Calculated properties

At the GGA-PBEsol level, MgPb3Se5Sn (R3m) shows a calculated smallest valence-to-conduction band gap at the same k-point of 0.277 eV. At the HSE06+D3(BJ) level, BNH2 (P43212) (at 1.5 GPa) shows a calculated smallest valence-to-conduction band gap at the same k-point of 6.580 eV and a hole conductivity effective mass (directional harmonic mean) of 5.304 m0. At the HSE06+D3 level, Cu2TeI6 (R-3) shows a calculated smallest valence-to-conduction band gap at the same k-point of 2.147 eV, a hole conductivity effective mass (directional harmonic mean) of 0.803 m0, a G_VRH of 5.20 GPa, a Hill-averaged Young's modulus of 12.84 GPa, an elastic stiffness coefficient c11 of 29.29 GPa and an elastic stiffness coefficient c12 of 9.09 GPa. According to HISS, scheelite-type CaMoO4 (I41/a) has a calculated smallest valence-to-conduction band gap at the same k-point of 5.577 eV. When it is measured, the band gap is 4.5 eV (tetragonal scheelite, single crystal, optical absorption). At the HSE06 hybrid DFT level, CsIO6Pt (P312) shows a calculated smallest valence-to-conduction band gap at the same k-point of 3.607 eV. According to HSEsol, FK3O4W (P-43m) has a calculated smallest valence-to-conduction band gap at the same k-point of 6.272 eV. At the GGA-PBEsol level, rutile O2Sn ((100) plane strained biaxially by -0.75%) shows a calculated smallest valence-to-conduction band gap at the same k-point of 1.005 eV. Measurements on unstrained O2Sn (rutile, P42/mnm) find a band gap of 3.54 eV (298 K, direct). According to HSE06 hybrid DFT, CaO5Te2 (C2/c) has a calculated smallest valence-to-conduction band gap at the same k-point of 4.493 eV.